Formula & Symmetry & Case & measured & Theory & Remark & Result \\
\hline
rhombohedral CrTi₃S₆ & R3̄, No. 148 & - & - & r2SCAN & - & formation energy per atom -1.49 eV/atom \\
Au4Pb3 & Cmcm & (021) surface & - & r2SCAN & - & surface formation energy 0.52 J/m^2 \\
Zn3BeTe4 & P-43m & - & - & r²SCAN0 & - & theoretical band gap 3.68 eV \\
orthorhombic Hg₅Pb & Pmmn, No. 59 & (0 1 0) facet & - & r²SCAN+rVV10 & - & surface formation energy 0.54 J/m^2 \\
orthorhombic CaYO(BO₃) & Pnma, No. 62 & - & - & r2SCAN & - & largest principal value of the r2SCAN BTE lattice thermal conductivity tensor at 300 K 7.40 W/m-K \\
trigonal MgCd₇O₈ & P3m1, No. 156 & - & - & phonons at Γ and the response to a field (r²SCAN) & - & total (electronic + ionic) dielectric constant passed to AMSET 10.5; effective polar optical phonon energy ħω_po 57 meV \\
Ba2Ag2HfSe5 & C2/m & - & - & r²SCAN+rVV10 & - & calculated density 6.71 g/cm3; signed distance to the hull of all other phases (positive above) 30 meV/atom; cohesive energy of the solid 4.56 eV/atom \\
HfTiN2 & R-3m & - & - & r2SCAN & - & calculated density 9.96 g/cm3; signed distance to the hull of all other phases (positive above) 40 meV/atom; cohesive energy of the solid 7.07 eV/atom; density of states at the Fermi energy 0.39 per eV per atom \\
rhombohedral MgGa₂Se₂S₂ & R3̄m, No. 166 & - & - & r²SCAN+rVV10 & - & formation energy per atom -1.04 eV/atom \\
monoclinic BiTa₃O₉ & P2₁/m, No. 11 & - & - & r2SCAN & - & formation energy per atom -2.78 eV/atom \\
orthorhombic CsPrCdTe₃ & Cmcm, No. 63 & - & - & r²SCAN+rVV10 & - & κL along a at 300 K (BTE, r2SCAN) 1.37 W/m-K; component of the lattice thermal conductivity tensor along b at 300 K (DFT-r2SCAN, BTE) 0.39 W/m-K; c-axis lattice thermal conductivity at 300 K from the Boltzmann transport equation with r2SCAN 0.87 W/m-K; thermal-conductivity-weighted median phonon mean free path at 300 K from r2SCAN BTE calculations 13.8 nm; r2SCAN-BTE orientationally averaged lattice thermal conductivity at 300 K in the isotopically pure limit 0.88 W/m-K; 4-phonon to total scattering rate ratio for heat-carrying modes (phonon BTE, r2SCAN, 300 K) 13.3 % \\
Ca8N5 & F-43m & (211) surface & - & r2SCAN & - & surface formation energy 0.82 J/m^2 \\
monoclinic Ga₄Al₂O₉ & C2/m, No. 12 & - & - & HSE06 & - & highest zone-centre vibrational wavenumber from HSE06, excluding the LO shift 793 cm-1; integrated molar absorption coefficient of the strongest IR line at the HSE06 level 2195 km/mol per formula unit; HSE06 total integrated infrared absorption intensity per unit volume 68.86 km/mol per Å³; HSE06-calculated ratio of the strongest infrared line's strength to the summed strength of all lines 21 %; HSE06 frequency of the most intense IR mode 583 cm-1 \\
Sr4PtO6 & R-3c & - & - & HSE06 & - & theoretical band gap 3.96 eV \\
orthorhombic In₄AsP₃ & Amm2, No. 38 & - & - & HSE06 & - & theoretical Eg (direct) 1.11 eV; bandgap calculated with spin–orbit coupling (SOC) 1.05 eV \\
Mo2InN & P63/mmc & - & - & r²SCAN, from the Fermi surface & - & average plasma frequency ωp 3.99 eV \\
tetragonal MgSn & P4/mmm, No. 123 & (1 1 2) facet & - & r2SCAN & - & work function φ 3.87 eV \\
monoclinic La₆Al₁₁NbO₂₈ & C2, No. 5 & - & - & r2SCAN & - & mean atomic volume 12.4 Å³ per atom \\
monoclinic Cd₂Si₂AsP₃ & C2, No. 5 & - & - & r2SCAN & - & calculated density 4.27 g/cm3; signed distance to the hull of all other phases (positive above) 3 meV/atom; cohesive energy of the solid 3.33 eV/atom \\
monoclinic KInO & C2/m, No. 12 & (3 1 1̄) facet & - & r²SCAN+rVV10 & - & surface formation energy 0.32 J/m^2 \\
triclinic Pb₃P₄O₁₃ & P1̄, No. 2 & - & - & HSE06+D3 & - & theoretical Eg (direct) 5.57 eV; calculated density 5.81 g/cm3; signed distance to the hull of all other phases (positive above) -2 meV/atom \\
orthorhombic Cu₂CdSnTe₂Se₂ & Fmm2, No. 42 & - & - & HSE06 & - & theoretical Eg (direct) 0.53 eV; bandgap calculated with spin–orbit coupling (SOC) 0.42 eV; calculated density 5.80 g/cm3; signed distance to the hull of all other phases (positive above) 17 meV/atom \\
monoclinic Pb₂Te₃ & C2/c, No. 15 & temperature: 600, carriers: holes, doping: 19 & - & r2SCAN & - & bandgap calculated with spin–orbit coupling (SOC) 0.28 eV \\
rhombohedral CdAl₄As₄Se & R3m, No. 160 & - & - & HSE06 & - & formation energy per atom -0.63 eV/atom \\
tetragonal YAgTe₂ & P4̄2₁m, No. 113 & - & - & r²SCAN+rVV10 with independent particles and HSE06's gap, where absorption reaches 1 per μm & 0.50 eV above the gap & optical absorption edge taken at α = 1 μm⁻¹ 1.95 eV \\
stannite Cu₂BeSnS₄ & - & (0 0 1) facet & - & r2SCAN & may be polar & surface formation energy 1.29 J/m^2 \\
orthorhombic Sr₇Tl₃N₂ & Cmmm, No. 65 & - & - & r2SCAN & - & net magnetization 0.00 μ_B/atom \\
monoclinic Mg₂CdZn₂Te₅ & C2, No. 5 & - & - & r2SCAN & - & ε∞ 6.44 \\
tetragonal Mg₃AsN & I4/mcm, No. 140 & - & - & HSE06 & - & net magnetization 0.00 μ_B/atom \\
GaAl3P4 & P-43m & - & - & TASK & - & theoretical offset of the lowest direct gap above the band gap from the TASK meta-GGA 0.00 eV \\
orthorhombic gallium orthotantalate (GaTaO₄) & Pnc2, No. 30 & - & GaTaO4 (P2/c): band gap = 4.61 eV (powder, diffuse reflectance) & an optimally tuned hybrid with spin-orbit coupling & - & theoretical band gap 5.61 eV \\
mullite-type Bi₂Fe₄O₉ & - & - & - & Boltzmann equation in r²SCAN+U & - & relative contribution of phonon coherences to the lattice thermal conductivity at 300 K (BTE, r2SCAN+U) 12.23 %; mean relative phonon linewidth at 300 K (BTE, r2SCAN+U) 3.01 % \\